Calculated properties

DFT (PBE) run on SnPb2S3 (space group Immm) (remark: without LO-TO splitting) finished: highest phonon wavenumber at q = 0 (without LO–TO splitting) = 198 cm-1
DFT (PBEsol) run on zirconium nitride (ZrN) (space group P63/mmc), (0001) in-plane biaxial strain of +1.5% (remark: without LO-TO splitting) finished: highest phonon wavenumber at q = 0 (without LO–TO splitting) = 636 cm-1
Tersoff (force field) run on SiGe7 (space group Amm2), uniaxial ε_[010] = +2%, ε⊥ = 0 (remark: without LO-TO splitting) finished: highest phonon wavenumber at q = 0 (without LO–TO splitting) = 408 cm-1
GFN1-xTB (tight binding) run on zinc-blende gallium nitride, (110) in-plane biaxial strain of +2.4% (remark: without LO-TO splitting) finished: highest phonon wavenumber at q = 0 (without LO–TO splitting) = 400 cm-1; vs measured: unstrained GaN (F-43m): highest zone-centre phonon = 552 cm⁻¹
PET-MAD-S 1.6 (machine-learned potential) run on thallium lead iodide (TlPbI3) (space group Pm-3m), at a pressure of 2 GPa (remark: without LO-TO splitting) finished: highest phonon wavenumber at q = 0 (without LO–TO splitting) = 125 cm-1
rVV10 run on L10 ZnPd (space group P4/mmm), +1.6% strain applied along the [001] axis (remark: without LO-TO splitting) finished: highest phonon wavenumber at q = 0 (without LO–TO splitting) = 191 cm-1
PET-OMat-S (machine-learned potential) run on Pd3Co3FeMn (space group P4mm) (remark: without LO-TO splitting) finished: highest phonon wavenumber at q = 0 (without LO–TO splitting) = 248 cm-1
MACE-MPA-0 (machine-learned potential) run on Nb3WC2N2 (space group Pm) (remark: without LO-TO splitting) finished: highest phonon wavenumber at q = 0 (without LO–TO splitting) = 546 cm-1
PET-OMat-S (machine-learned potential) run on Cd2SeTe (space group P3m1), (0001) in-plane biaxial strain of +1.5% (remark: without LO-TO splitting) finished: highest phonon wavenumber at q = 0 (without LO–TO splitting) = 161 cm-1
DFT (PBE) run on Pb2HfSnO6 (space group P4/mmm), at 5 GPa (remark: without LO-TO splitting) finished: highest phonon wavenumber at q = 0 (without LO–TO splitting) = 766 cm-1
PET-OMAD-S (machine-learned potential) run on Zn3Cd3S5Se (space group Cm) (remark: without LO-TO splitting) finished: highest phonon wavenumber at q = 0 (without LO–TO splitting) = 321 cm-1
DFT (PBEsol) run on Pb2SSe (space group R-3m), at a pressure of 1 GPa (remark: without LO-TO splitting) finished: highest phonon wavenumber at q = 0 (without LO–TO splitting) = 193 cm-1